Computed values

K$_{3}$Co$_{2}$Cl$_{7}$ [I4/mmm, #139]; PET-OMat-S (machine-learned potential); G$_{Hill}$: 11.26 GPa; polycrystalline Young's modulus (Hill): 29.57 GPa; elastic stiffness c11: 42.93 GPa; elastic stiffness c12: 15.74 GPa; elastic stiffness c13: 19.05 GPa; elastic stiffness c33: 44.85 GPa
InS (indium monosulfide) [P6$_{3}$/mmc, #194], keeping the InSe lattice; PBE0; calculated min. direct gap: 1.917 eV [measured: unstrained InS (orthorhombic, Pnnm): smallest direct gap = 2.58 eV (single crystal, 10 K, optical absorption)]
Pb4GeSn3 [P2], +2% uniaxial strain along [001], other dimensions held; LAK; mean density of states in a window of roughly ±0.2 eV centred on E$_{F}$: 0.149 states/eV per atom
PdPt$_{3}$O$_{3}$Te [Pm, #6]; GGA-PBEsol; G$_{Hill}$: 15.12 GPa; polycrystalline Young's modulus (Hill): 43.71 GPa
Al6P2As3Sb [Cm]; PET-OMAD-S (machine-learned potential); G$_{Hill}$: 36.11 GPa; polycrystalline Young's modulus (Hill): 92.07 GPa; ν$_{VRH}$: 0.275; empirical Vickers hardness estimate: 5.452 GPa; longitudinal sound speed in the polycrystalline material: 5.812 km s⁻¹; transverse wave speed c$_{T}$ in a polycrystalline solid: 3.238 km s⁻¹
Ba$_{2}$YTaO$_{6}$ (barium yttrium tantalate) [P4/mmm, #123]; HSEsol; calculated band gap: 4.01 eV [measured: Ba2YTaO6 (Fm-3m): band gap = 4.6 eV (powder, diffuse reflectance)]
CoNi$_{7}$Si$_{4}$ [P-3m1, #164], at p = 5 GPa; PET-OMAD-S (machine-learned potential); volume: 10.3 Å³ per atom
TaMoSe2Te2 [P3m1], +0.8% biaxial strain in the (0001) plane; TPSS; mean density of states in a window of roughly ±0.2 eV centred on E$_{F}$: 0.513 states/eV per atom
ScLu$_{2}$AlO$_{6}$ [R3, #146]; SevenNet-l3i5 (machine-learned potential); bulk modulus K: 170 GPa
3C-silicon carbide; r²SCAN+rVV10 (remark: doubtful: it includes the strain energy of another functional's geometry); total energy with respect to the P63mc structure: -0.61 meV per atom
ScGaN2 [C2/m]; GGA-PBE; mean bond length between the Ga site and its 6 nearest neighbours: 2.179 angstrom
TaMo$_{3}$S$_{8}$ [P-6m2, #187], +3% equibiaxial strain in (0001); LDA; mean density of states in a window of roughly ±0.4 eV centred on E$_{F}$: 0.187 states/eV per atom
NaLaTi$_{2}$O$_{6}$ (sodium lanthanum titanate) [P4/mmm, #123]; r²SCAN; mass density: 5.019 g cm⁻³; mean distance to the closest neighbouring atom: 2.084 angstrom; unit-cell edge length a: 3.866 angstrom; unit cell dimension c: 7.827 angstrom; mean bond length between the Ti site and its 6 nearest neighbours: 1.948 angstrom
NbMoN2 [P3m1]; GGA-PBE (remark: doubtful: it includes the strain energy of another functional's geometry); enthalpy of formation: -0.43 eV per atom
Na$_{6}$S$_{5}$O [P31m, #157], +1.2% equibiaxial strain in (0001); GGA-PBEsol; strain energy: 1.182 meV per atom; average in-plane stress (σ$_{xx}$ + σ$_{yy}$)/2 (tensile > 0): 0.750 GPa
V2HfMoS8 [Cmmm]; GGA-PBE; magnetization M: 0.18 μB per atom